Simulation summary

- BiCl$_6$CuTl in C2: DFT-PBEsol bulk modulus B 14 GPa
- Ag9Cu in C2/m: DFT-PBEsol bulk modulus B 123 GPa
- Al$_4$FeGa$_2$Y$_2$ in I4/mmm: MACE-MPA-0 (machine-learned potential) bulk modulus B 80 GPa
- AgBa$_4$MgSn$_4$ in Cm: PET-OMat-S (machine-learned potential) bulk modulus B 30 GPa
- Na$_2$SbScSe$_4$ in P2/m: PET-OMat-S+D3(BJ) (machine-learned potential) bulk modulus B 45 GPa
- Lu$_2$SSe in P4/mmm: DFT-r2SCAN bulk modulus B 101 GPa
- CsRbF4 in Cmmm: DFT-r2SCAN bulk modulus B 22 GPa
- CdLi$_2$Se$_2$SiTe$_2$ in C2: PET-OMAD-S (machine-learned potential) bulk modulus B 29 GPa
- PdRu$_4$Ti$_5$ in P4/mmm: PET-OMat-S (machine-learned potential) bulk modulus B 190 GPa
- MoWPt6Cu4 in I4/mmm: SevenNet-0 (machine-learned potential) bulk modulus B 230 GPa
- Cl$_2$PRh in P3m1: rVV10 bulk modulus B 43 GPa
- Co3Cu in R-3m: MACE-MPA-0 (machine-learned potential) bulk modulus B 188 GPa
- CoNi$_2$Sn$_4$ in R-3m: DFT-PBEsol bulk modulus B 115 GPa
- Cd$_2$MgY$_2$Zn$_2$ in C2/m: DFT-PBEsol bulk modulus B 66 GPa
- PRuSr in P4/nmm: SevenNet-0 (machine-learned potential) bulk modulus B 34 GPa
- ReO3-type scandium trifluoride: PET-MAD-S 1.6 (machine-learned potential) bulk modulus B 95 GPa; vs observed: bulk modulus = 60 GPa (powder, high-pressure diffraction in silicone oil)
- Bi$_2$LuO$_8$Y in C2: DFT-PBEsol bulk modulus B 140 GPa
- galena (lead sulphide): DFT-PBEsol bulk modulus B 60 GPa; vs observed: bulk modulus = 59.3 GPa (galena)
- HgS in Pnma: r2SCAN+D3(BJ) bulk modulus B 25 GPa; vs observed: HgS (cinnabar, P3121): bulk modulus = 19.4 GPa (powder, compressibility data)
- Li2HgSiSe4 in I-42m: SevenNet-0 (machine-learned potential) bulk modulus B 29 GPa
- Co$_3$Cu$_6$NiPt$_2$ in Cm: MACE-MPA-0 (machine-learned potential) bulk modulus B 171 GPa
- CdCl$_2$SSn in Cmcm: DFT (LDA) bulk modulus B 42 GPa
- AgAl$_2$CuSTe$_3$ in P1: MACE-MPA-0 (machine-learned potential) bulk modulus B 48 GPa
- Y2Rh3Si in P63/mmc: PET-OMat-S (machine-learned potential) bulk modulus B 135 GPa
- Cd$_3$HgS$_4$ in Amm2: WC bulk modulus B 71 GPa
- B$_2$CaO$_6$Si in R-3: MACE-MPA-0+D3(BJ) (machine-learned potential) bulk modulus B 151 GPa
- CdHg$_2$SSe$_2$ in Cmc2$_1$: PET-MAD-S 1.6+D3(BJ) (machine-learned potential) bulk modulus B 52 GPa
- Ag$_4$GeSb$_3$Te$_8$ in R-3m: DFT-PBEsol bulk modulus B 63 GPa
- KScSeTe in R3m: PET-OMAD-S+D3(BJ) (machine-learned potential) bulk modulus B 43 GPa
- Ag$_3$Mg$_4$Sn in R-3m: MACE-MPA-0 (machine-learned potential) bulk modulus B 50 GPa
- Cs$_2$Rh$_2$SSe$_3$ in Cm: MACE-MPA-0 (machine-learned potential) bulk modulus B 50 GPa
- Cd$_3$Se$_3$TeZn in Cm: DFT-PBEsol bulk modulus B 50 GPa